compound  space group  case  functional  remark  result  experiment
AsF6Li  R-3  -  PBE  -  calculated density 3.177 g/cm^3; mean nearest-neighbor separation 1.810 Å; lattice parameter along the a axis 5.166 Å; length of lattice vector c 13.29 Å; average nearest-neighbor distance at the 6-coordinate As site 1.772 Å  a = 5.016, c = 13.028 Å (powder XRD)
ordered Si0.125Ge0.875  P-43m  -1% (001) biaxial strain  MS2  -  calculated VBM–CBM gap 0.58 eV  -
SiTiN2  R-3m  at 15 GPa  PBEsol  -  electronic density of states near the Fermi level (within about 0.2 eV) 0.139 states/eV per atom  -
As3I3Sb4  Cm  -  r2SCAN  doubtful: it includes the strain energy of another functional's geometry  heat of formation -0.08 eV per atom  -